Computed values

* SnGeSeTe (P4/mmm): PBEsol bulk modulus K 52 GPa
* Mn6FeNi (Pm-3): SevenNet-l3i5 (machine-learned potential) bulk modulus K 215 GPa
* Ba2GeSi3 (P-1): SevenNet-0 (machine-learned potential) bulk modulus K 40 GPa
* SSeSi (P3m1): LDA bulk modulus K 46 GPa
* LiInSe2 (LISe) (P-4m2): SevenNet-l3i5 (machine-learned potential) bulk modulus K 31 GPa
* HfC (hafnium monocarbide) (P63/mmc), hexagonal wurtzite as starting point: PBE bulk modulus K 188 GPa; vs experiment: HfC (Fm-3m): bulk modulus 242 GPa (room-temperature experiment of Brown et al. 1966)
* GeHfO8SiSn (Imm2): SevenNet-0 (machine-learned potential) bulk modulus K 218 GPa
* cubic tin monotelluride: PBEsol bulk modulus K 47 GPa; vs experiment: bulk modulus 42 GPa (NaCl type, mean cation polyhedral modulus, equals crystal's by symmetry)
* TiO2 (Pa-3), on the lattice of SnO2: PBEsol bulk modulus K 120 GPa; vs experiment: unstrained TiO2 (phase not stated): bulk modulus 215 GPa
* Co3Cu (R-3m): PET-OMat-S (machine-learned potential) bulk modulus K 176 GPa
* ScInN2 (R-3m): PET-MAD-S 1.6 (machine-learned potential) bulk modulus K 199 GPa
* Si6TaW2 (Fmmm): SevenNet-0 (machine-learned potential) bulk modulus K 208 GPa